Calculations on Co5Pb (Cmmm) (ferromagnetic order) with DFT (r2SCAN) (remark: doubtful: it relaxed to a cell whose proportions differ from the given one's by over 8%) yield a V/N of 13.1 Å^3/atom.
Calculations on GaPdMn2N (P4/mmm) with PET-OMat-S (machine-learned potential) (remark: not the ground state) yield a V/N of 12.8 Å^3/atom.
With SevenNet-l3i5 (machine-learned potential), we obtain for K2RuCl6 (potassium hexachlororuthenate(IV)) (P-3m1) (remark: doubtful: it relaxed to a cell whose proportions differ from the given one's by over 8%) a V/N of 29.8 Å^3/atom.
Calculations on BaSrGa6AlIn (Imm2) with DFT-PBEsol yield a V/N of 22.6 Å^3/atom.
Calculations on MgCoPt2B (P4/mmm) with hybrid DFT (HSE06) yield a V/N of 13.1 Å^3/atom.
Calculations on Ge3Si2C (P3m1) ((10-10) plane strained biaxially by -2%) with DFT-PBEsol yield a V/N of 17.6 Å^3/atom.
Calculations on Ta7Cr (R-3m) with DFT-PBEsol yield a V/N of 16.9 Å^3/atom.
Calculations on K2ZrTaO6 (Fm-3m) ((001) plane strained biaxially by +0.75%) with HSEsol yield a V/N of 13.5 Å^3/atom.
Calculations on In3GaP3As (P3m1) with MACE-MPA-0 (machine-learned potential) yield a V/N of 26.0 Å^3/atom.
Calculations on La2Pt4InSi3 (P-4m2) (+2% biaxial strain in the (001) plane) with DFT (r2SCAN) yield a V/N of 19.6 Å^3/atom.
Calculations on Mn5Os (Amm2) with MACE-MPA-0 (machine-learned potential) yield a V/N of 11.6 Å^3/atom.
Calculations on PtPdLiGa (P4mm) with PET-OMAD-S (machine-learned potential) yield a V/N of 13.4 Å^3/atom.
With SevenNet-l3i5 (machine-learned potential), we obtain for SrCd5Bi4 (P-3m1) a V/N of 32.0 Å^3/atom.
Calculations on AgAlTe2 (silver aluminum telluride) (Fdd2) with MACE-MPA-0 (machine-learned potential) yield a V/N of 31.7 Å^3/atom. When AgAlTe2 (I-42d) is measured, the volume is 29.31 Å³/atom (diffraction).
With DFT (r2SCAN), we obtain for Mg2SSe (I-42d) a V/N of 24.3 Å^3/atom.
Calculations on Mg2GaO4 (I4/mmm) with DFT-PBEsol yield a V/N of 10.8 Å^3/atom.